First-principles data

GGA-PBEsol gives the V_Pt^{0} defect (site 2 of 3) in Ba2Ge3NiPt4 in P-4m2 (30-atom cell) a density of states within about 0.4 eV of the Fermi level of 0.746 states/eV per atom. GGA-PBEsol gives Sr2NF (strontium nitride fluoride) in Fd-3m a Poisson's ratio (Hill average) of 0.245, a longitudinal speed of sound in a polycrystal of 4.897 km/s, a transverse speed of sound in a polycrystal of 2.846 km/s and an elastic Debye temperature of 355.9 K. As measured, Sb2SeTe2 (alloy, R-3m) has a band gap of 0.42 eV (98 K, FTIR). r2SCAN+D3(BJ) predicts that Sb2SeTe2 in C2/m (remark: doubtful: so small a gap may close between the k-points) has a calculated band gap of 0.0 eV. PET-OMat-S (machine-learned potential) gives the V_S^{0} defect (site 2 of 2) in C3CoS6Ta6 in C2/m (32-atom cell, from the pure elements) a formation energy of 2.1 eV. r2SCAN+rVV10 gives the Mn_Cd defect (site 3 of 4) in Cd4Hg3Te7 in R3m (1 in 12) (remark: doubtful: it includes the strain energy of another functional's geometry) a substitution energy of -0.1 eV. r²SCAN predicts that Ba2N in R-3m (remark: doubtful) has a formation energy of -0.6 eV per atom. r2SCAN+D3(BJ)-ATM predicts that a neutral V vacancy (next to 13 V and 1 Zn) in V7Zn in R-3m (32-atom cell) has a density of states within about 0.4 eV of the Fermi level of 1.173 states/eV per atom. GGA-PBEsol predicts that the V_As^{0} defect (site 4 of 7) in Al6As7B in R3m (56-atom cell) (remark: doubtful) has a net spin moment of the cell of 0.976 μB.